With DFT-PBEsol, we obtain for a sulfur dopant on a selenium site (S_Se) in Hf2 Se3 [No. 148] (8.33% S-doped) an electronic DOS in a window of about ±0.4 eV centered on the Fermi energy of 0.399 states/eV per atom. Experimentally, Hg1 K2 Se4 Sn1 (I-42m) has a volume of 28.27 Å³/atom (diffraction). Calculations on Hg1 K2 Se4 Sn1 [No. 121] with DFT-PBEsol yield an average volume per atom of 27.9 Å³/atom. Calculations on the Al1 Cu5 Ni2 Pt2(1 0 0) surface [No. 5] (t_film = 6.3 Å) with DFT-HSE06 yield an E_vac − EF of 4.88 eV. With DFT (LDA), we obtain for a ruthenium dopant on a cobalt site (Ru_Co) (next to 2 Co and 10 Cu) in Co2 Cu5 Pt1 [No. 65] (1 in every 8 substituted) (remark: doubtful: it includes the strain energy of another functional's geometry) a substitution energy of 0.52 eV. Calculations on the (010) surface of Sr2N2Cl [C2/c] (8.1 Å film) with DFT-r2SCAN yield a mean NN distance of 2.090 Å, a separation of the film's two opposite outermost atomic planes of 6.903 Å and a shortest interatomic distance of 1.254 Å. With PBEsol+DMFT, we obtain for D019 MoCo₃ a largest paramagnetic-state d-shell local moment at long times of 0.268 μ_B and a maximum short-time (τ = 0) d-shell moment of 1.770 μ_B. With DFT-PBEsol, we obtain for the F6 Ni2 Sr1(112̄0) surface [No. 162] (t_film = 7.8 Å) a maximum site-projected spin moment of 1.672 μ_B. With MS-PBEl, we obtain for the N2 V1 Zr2(0 0 1) surface [No. 12] (t_film = 11.0 Å) a net spin moment of 0.28 μB per atom. Calculations on Sb substituting for Pt in PtS2O8 [C2/m] (1 in 4) with MS-B86bl yield a net spin magnetisation per cell of 0.999 μ_B and a maximum site-projected spin moment of 0.282 μ_B. Calculations on the Nb1 Pd1 Ti1 Zn1(1 1 0) surface [No. 99] (t_film = 4.0 Å) with DFT-HSE06 (remark: doubtful) yield an electronic DOS in a window of about ±0.2 eV centered on the Fermi energy of 0.656 states/eV per atom. Calculations on the (001) surface of BaCrS2 [P4/nmm] (9.0 Å film) with r²SCAN+rVV10 yield a surface energy per unit area of 0.50 J m-2. Calculations on a sulfur dopant on an oxygen site (S_O) in BaMoO₄ (barium molybdate) [No. 141] (1 in every 32 substituted) with DFT-HSE06 yield a lattice parameter a of 8.093 Å, a unit-cell edge length c of 7.155 Å, a mean distance between the dopant and the closest atom of 2.174 Å and a relative change in volume per atom of 1.887 %.